Simulation summary

Formula; Symmetry; System; Method; Remark; Atomic volume [Å3/atom]; experiment
AgBaIrH6; F-43m; -; PBEsol+D3(BJ)-ATM; -; 11.2; -
BaSrO2; P4/mmm; -; SevenNet-l3i5 (machine-learned potential); -; 20.1; -
Ti2Mo2C3; C2/m; -; HISS; -; 11.0; -
WPt2Al; P4/mmm; -; GGA-PBEsol; -; 14.7; -
FrKBrCl; P2/m; -; mBEEF; -; 41.5; -
Hf2S3Se; Pm; -2.25% equibiaxial strain in (100); PET-MAD-S 1.6+D3(BJ) (machine-learned potential); -; 22.3; -
Li2Cd2PSb; R3m; -; LDA; -; 20.7; -
Sc3GaAl2N6; P3m1; -; MACE-MPA-0 (machine-learned potential); -; 12.7; -
Hf3ZrCN3; Pm-3m; +1.6% equibiaxial strain in (110); GGA-PBEsol; -; 12.0; -
rhombohedral Al4C3; R-3m; +1.2% uniaxial strain along [11-20]; GGA-PBEsol; -; 11.6; unstrained Al4C3 (R-3m): volume = 11.42 Å³/atom (diffraction)
GaAlNAs; P-4m2; -; LDA; -; 15.6; -
Y2BiO2; I4/mmm; +3% uniaxial strain along [100]; PET-OMat-S (machine-learned potential); -; 20.8; -
LiNbO3-type LiTaO3; -; -; vdW-DF-cx; -; 10.6; volume = 10.56 Å³/atom (diffraction)
Hf3TaCN3; P3m1; -; r²SCAN; -; 11.5; -
KSmSe2; R-3m; -; GGA-PBEsol; -; 29.6; -
Mo2CrS2Se4; P3m1; -; rVV10; "not the ground state; doubtful"; 20.3; -
HfPtHg; P21/m; -; TM; -; 18.4; -
greenockite (CdS); -; +1% axial strain in the [0001] direction; r²SCAN; -; 25.6; unstrained CdS (P63mc): volume = 25.12 Å³/atom (diffraction)
InSnSe3; P-31m; -; r2SCAN+D3(BJ); -; 27.8; -
beta-GaSe; P63/mmc; -; LDA; -; 23.4; volume = 24.24 Å³/atom (diffraction)
In3GaPSb3; Pm; -; r²SCAN; -; 31.1; -
SrNiZnAl2; I4mm; -; r²SCAN; -; 19.2; -
RuNi2Ga3; P4/mmm; -; HSE; -; 12.5; -
BaSeO3; P21/m; -; PET-OMat-S+D3(BJ) (machine-learned potential); -; 17.8; -